Calculated properties

With DFT-r2SCAN, we obtain for FePtRhGe in F-43m (remark: without LO-TO splitting) a maximum zone-center phonon frequency (no LO-TO splitting) of 205 cm^-1.
Calculations on Al2InP2As in P3m1 (+4.5% biaxial strain in the (10-10) plane, other dimensions held) with GFN1-xTB (tight binding) yield an E_strained − E_unstrained of 40.59 meV atom⁻¹ and a half-trace of the in-plane stress tensor (compression negative) of 5.663 GPa.
With DD-r2SCANH, we obtain for YAgS2 in P212121 (on the lattice of YAgSe2) a theoretical E_g of 3.55 eV.
With rigid-ion Morse (force field), we obtain for barium zincate (BaZnO2) in P3_121 a V/N of 17.1 Å³/atom. Experimentally, it has a volume of 17.00 Å³/atom (diffraction).
With r2SCAN+rVV10, we obtain for W3NbTa in I4mm a heat of formation of -0.07 eV atom⁻¹.
Calculations on NaKO in P4/nmm with OFR2 yield a V/N of 16.0 Å³/atom.
With DFT-r2SCAN, we obtain for GaScZnSe3Te in P1 (on the lattice of ZnAlGaSe3Te) a static dielectric constant κ of 10.1.
With mTASK, we obtain for B2 FeCo (-3% biaxial strain in the (111) plane, other dimensions held) an average DOS within approximately ±0.2 eV of the Fermi level of 0.213 states/eV per atom, an average band velocity magnitude at E_F of 9.237 10⁵ m/s, a spin polarization near the Fermi level of 5.48 % and a max. atomic spin moment m_s of 3.012 μ_B. As measured, unstrained FeCo (Pm-3m) has an ordered moment of 2.8 μB (for Fe, ordered alloy, approximate, neutron diffraction and magnetization).
Calculations on InCuTi in P6_3/mmc with HSEsol yield an average DOS within approximately ±0.2 eV of the Fermi level of 0.505 states/eV per atom.
With DFT-r2SCAN, we obtain for Sb2GaN2As in P3m1 (on the lattice of In2GaN2As) (remark: without LO-TO splitting) a maximum zone-center phonon frequency (no LO-TO splitting) of 487 cm^-1.
Calculations on Cs2Na2SeTe in P4mm with DFT-PBEsol (remark: without LO-TO splitting) yield a maximum zone-center phonon frequency (no LO-TO splitting) of 180 cm^-1.
Calculations on InSc2Y3N6 in C2/m (+3.6% uniaxial strain along [010]) with DFT-PBEsol (remark: without LO-TO splitting) yield a maximum zone-center phonon frequency (no LO-TO splitting) of 604 cm^-1.
With Stillinger-Weber (force field), we obtain for Zn3HgCdS3Te2 in Cm a transverse wave speed c_T in a polycrystalline solid of 2.231 km/s and a θ_D from elastic constants of 255.0 K.
Calculations on tantalum pentoxide (Ta2O5) in Cmmm (+3.6% biaxial strain in the (100) plane) with r2SCAN+rVV10 yield a theoretical E_g of 2.56 eV. Measurements on Ta2O5 (phase not stated) find a band gap of 4.0 eV (n-type).
With SCAN, we obtain for Cr8AlIn in P-1 (remark: not the ground state; doubtful: it includes the strain energy of another functional's geometry) a Cr4Al–Cr4In mixing energy (I4/m endmembers as reference) of 12.15 meV atom⁻¹.
With DFT-r2SCAN, we obtain for BiZn4CsAs2 in P4/mmm (-1% uniaxial strain along [001]) an average DOS within approximately ±0.2 eV of the Fermi level of 0.067 states/eV per atom, an E_strained − E_unstrained of 0.325 meV atom⁻¹ and a σ (uniaxial, tension positive) of -0.427 GPa.
With DFT-PBEsol, we obtain for PdSc2Si2 in P4/mbm a bulk elastic modulus of 129 GPa.
Calculations on ScKSe2 in R-3m with DFT-HSE06 yield a V/N of 26.2 Å³/atom.
Calculations on Sn4Cu2Ag in R-3m with DFT-HSE06 (remark: without LO-TO splitting) yield a maximum zone-center phonon frequency (no LO-TO splitting) of 168 cm^-1.
Calculations on In4Al2NSbAs4 in Pm (+1.5% uniaxial strain along [100]) with PET-MAD-S 1.6 (machine-learned potential) yield a lowest zone-center optical phonon frequency (negative if imaginary) of 33.59 cm^-1.
With DFT-PBEsol, we obtain for In2STe2 in I4_1md (remark: doubtful) a static dielectric constant κ of 9.5.
With DD-r2SCANH, we obtain for LaBiO2I2 in P4mm a theoretical direct gap E_g,dir of 3.175 eV.
With DFT-r2SCAN, we obtain for Cu2YGeSi in I4mm a heat of formation of -0.60 eV atom⁻¹.
Calculations on ordered YP0.75Sb0.25 in Cmmm with rVV10+U yield an average DOS within approximately ±0.2 eV of the Fermi level of 0.124 states/eV per atom.